Simulation summary

## hexagonal La$_{3}$Sn (P6$_{3}$/mmc)
DFT (r2SCAN) results
total magnetic moment per atom: 0.0 Bohr magnetons per atom

## monoclinic Ag$_{3}$HfInO$_{5}$ (Cm)
DFT (r2SCAN) results
volumetric mass density: 8.41 g/cm³
ΔE vs. competing phases: 111 meV atom⁻¹
atomization energy per atom: 4.73 eV atom⁻¹

## Cu4VO4 (P21/m)
hybrid DFT (HSE06) results
max. atomic moment: 1.53 μ_B
magnetization: 0.00 T
min(E$_{non}$-FM) − E$_{FM}$: -32 meV per magnetic atom

## chalcopyrite AgGaSe2 (I-42d)
hybrid DFT (HSE06) results
calculated smallest direct gap: 1.40 eV
calculated band gap including spin-orbit coupling: 1.35 eV
measured: band gap 1.82 eV (chalcopyrite), band gap 1.83 eV (chalcopyrite, 300 K)

## orthorhombic CCu$_{3}$LaO$_{5}$ (Pmn2$_{1}$)
r2SCAN+rVV10 results
calculated energy gap: 1.9 eV

## orthorhombic chromium germanium telluride (CrGeTe$_{3}$) (Fdd2)
r2SCAN+rVV10 results
volume per atom: 28 Å^3/atom
measured: CrGeTe3 (R-3): volume 27.36 Å³/atom (270 K, diffraction)

## monoclinic In$_{2}$N$_{5}$NbZn$_{2}$ (P2$_{1}$)
DFT (r2SCAN) results
volumetric mass density: 6.35 g/cm³
ΔE vs. competing phases: 11 meV atom⁻¹

## orthorhombic molybdenum trifluoride (MoF$_{3}$) (Cmcm)
r2SCAN+U results
total magnetic moment per atom: 0.0 Bohr magnetons per atom

## rhombohedral Cu$_{2}$O$_{3}$Zn$_{2}$ (R$\bar{3}$m)
DFT (r2SCAN) results
volumetric mass density: 5.59 g/cm³
ΔE vs. competing phases: 181 meV atom⁻¹
atomization energy per atom: 3.72 eV atom⁻¹

## rhombohedral InN$_{3}$W (R$\bar{3}$)
DFT (r2SCAN) results
volume per atom: 12 Å^3/atom

## rhombohedral Mn$_{5}$O$_{8}$ (R$\bar{3}$)
hybrid DFT (HSE06) results
calculated smallest direct gap: 2.43 eV
volumetric mass density: 4.88 g/cm³
measured: Mn5O8 (phase not stated): density 4.85 g/cm³ (293 K)

## orthorhombic Co$_{2}$Rh(0 1 3) slab (Pnma)
DFT (PBEsol) results
surface energy: 2.7 J/m2